Calculated properties

K1 Na1 Se1(110) [F-43m] (5.2 Å film) was studied in HSE06@PBE, where its ionisation energy equals 4.32 eV.
Zn substituting for In in Cu1 In1 S2 [P6_3/mmc] (1 in 8) was studied in DFT (PBEsol), where its substitution energy E_sub equals 0.92 eV.
ordered Al0.5Ga0.5P0.25As0.5Sb0.25 [Cm] was studied in GFN1-xTB (tight binding), where its volume equals 23.5 A^3/atom.
Within DFT-LDA, Sc2InN3 [Immm] (remark: doubtful) is found to have a reciprocal of the direction-averaged inverse hole effective mass of 0.572 mₑ.
Within rSCAN, rock-salt MgO (remark: doubtful: it includes the strain energy of another functional's geometry) is found to have a ΔHf of -3.06 eV atom⁻¹. Experimentally, it has a formation enthalpy of -143.84 kcal/mol (fcc, 298 K).
Within WC, the (100) surface of PtNiSi2 [Pmn21] (7.0 Å film) is found to have an average DOS within approximately ±0.2 eV of the Fermi level of 0.406 states/eV per atom.
Within DFT (PBE), a slab cut parallel to the (010) plane of Ge1 Pt1 (about 7 Å thick, with Co for the outermost Pt) is found to have an average DOS within approximately ±0.2 eV of the Fermi level of 0.673 states/eV per atom, a DOS spin polarization near EF of -26.50 % and a maximum spin magnetic moment on a single atom of 0.312 Bohr magnetons.
Zn substituting for Al in GaAlSb2 [R3m] (1 in 7) was studied in DFT (PBEsol), where its length of lattice vector a equals 4.317 angstrom, its cell parameter along the c axis equals 21.31 angstrom, its average nearest-neighbor distance at the 4-coordinate dopant site equals 2.599 angstrom and its volume change per atom equals -0.603 %.
Within DFT (PBEsol), a neutral Co monovacancy in ordered Ta0.5Nb0.5Co2 [F-43m] (24-atom cell) is found to have an average nearest-neighbor outward relaxation at the defect site of -0.060 angstrom and a largest host-atom relaxation distance of 0.066 angstrom.
Within PBEsol+D3, a sheet of Al2SeS [R3m] (2 layers) (remark: doubtful) is found to have an E_vac − E_CBM of 4.13 eV.
Within DFT (PBEsol), a two-dimensional crystal of ordered MgI0.75Br1.25 (remark: doubtful: the cell and its end members may not have kept one structure) is found to have a ΔE_mix vs. isostructural 2D MgI2 and 2D MgBr2 of 9.620 meV atom⁻¹.
Neutral interstitial H in As1 Ni1 Rh1 [P4/nmm] (24-atom cell, from the pure elements) was studied in PET-OMat-S (machine-learned potential), where its E_f equals 1.04 eV.
Within r2SCAN+D3(BJ), a two-dimensional crystal of ordered In0.5Ga0.5Se [R3m] (1 layer) (remark: doubtful) is found to have an ionisation energy of 6.11 eV.
Within PBEsol0, N substituting for O (site 1 of 4) in ordered Mg0.25Zn0.75O [P3m1] (1 in 16) is found to have a calculated largest gap near EF of 1.478 eV, a calculated energy separation between the highest filled and lowest empty states of 0.000 eV and a maximum spin magnetic moment on a single atom of 0.453 Bohr magnetons. In experiments on Mg0.25Zn0.75O (alloy, wurtzite, P63mc), the band gap is 3.8 eV (film, 300 K, optical absorption).
Within DFT (PBE), BaTaNO2 [P4/mmm] is found to have a volume of 14.0 A^3/atom.
Within DFT (PBE), Bi substituting for Sr in Ga1 Ge1 H1 Sr1 [P3m1] (1 in 9) (remark: doubtful: it includes the strain energy of another functional's geometry) is found to have a substitution energy E_sub of 3.75 eV.
Within PET-OMat-S (machine-learned potential), ordered Cd0.8Hg0.2Te(100) [Imm2] (6.9 Å film) is found to have a surface energy σ of 0.19 J m⁻².
Within DFT (PBEsol), In3 La1(111) [Pm-3m] (10.8 Å film) is found to have a WF of 3.58 eV.
ordered Sn0.2Si0.8C [R3m] was studied in DFT (PBE), where its calculated largest gap near EF equals 0.760 eV and its calculated energy separation between the highest filled and lowest empty states equals 0.760 eV.
Within DFT (PBEsol), ordered PbMo0.5W0.5O4 [I-4] is found to have a conduction-band effective mass of 1.10 mₑ.
A neutral Si monovacancy (site 2 of 5) in C6 Si5 Ta1 [P3m1] (48-atom cell) was studied in GFN1-xTB (tight binding), where its average DOS within approximately ±0.4 eV of the Fermi level equals 0.269 states/eV per atom.
Within hybrid DFT (HSE06), zinc-blende Si0.5Ge0.5(110) [F-43m] (5.9 Å film, hydrogen-capped) is found to have an E_vac − E_CBM of 2.91 eV.
Within DFT (PBE), cubic BaTiO3 is found to have a calculated Eg of 1.78 eV. Experiment gives it a band gap of 3.41 eV (thermal gap from high-temperature equilibrium conductivity (above 600 C), conductivity minimum vs PO2).
A two-dimensional crystal of Bi1 Sb1 Se4 Sn1 [R3m] (2 layers) was studied in PBE0 (remark: doubtful), where its ionisation energy equals 5.87 eV.
A two-dimensional crystal of ordered WTe1.25Se0.75 was studied in DFT (r2SCAN) (remark: doubtful: it includes the strain energy of another functional's geometry), where its ΔE_mix vs. isostructural 2D WTe2 and 2D WSe2 equals 0.010 meV atom⁻¹.
Within DFT (PBEsol), the (110) surface of Ru2FePb [Fm-3m] (6.6 Å film) is found to have a magnetic moment per atom of 0.86 μB/atom.
orthorhombic BaCl2(001) [Pnma] (4.7 Å film) was studied in PBE0@PBE, where its calculated minimum direct energy gap equals 7.896 eV.
Within PET-MAD-S 1.6 (machine-learned potential), Th3ScAs4 [Pm-3m] is found to have a Hill shear modulus of 55.75 GPa, a VRH-averaged elastic modulus E of 139.1 GPa, a maximum phonon frequency at Γ (simulation cell) of 197.5 cm⁻¹, an E_mix (ref. ThAs and ScAs, both Fm-3m) of 58.83 meV atom⁻¹, a Hill-averaged Poisson ratio of 0.248 and a polycrystalline P-wave velocity of 4.464 km s⁻¹.
A neutral Hf monovacancy in Hf1 O4 Sn1 [P-42_1m] (48-atom cell) was studied in DFT (r2SCAN), where its total magnetization of the cell equals 3.996 Bohr magnetons and its maximum spin magnetic moment on a single atom equals 0.598 Bohr magnetons.
Re substituting for Mo (site 3 of 3) in ordered W0.25Mo0.75S1.75Se0.25 [P3m1] (16.7% Re) was studied in PBE+D3(BJ), where its length of lattice vector a equals 3.168 angstrom, its cell parameter along the c axis equals 24.22 angstrom, its average nearest-neighbor distance at the 6-coordinate dopant site equals 2.388 angstrom and its volume change per atom equals -0.216 %.
A two-dimensional crystal of Br1 Mo1 Te4 [P-1] (2 layers) was studied in vdW-DF-cx, where its E_vac − E_CBM equals 4.12 eV.
Within PET-MAD-S 1.6 (machine-learned potential), tetragonal SnF2(101) (8.6 Å film) is found to have a surface energy σ of 0.15 J m⁻².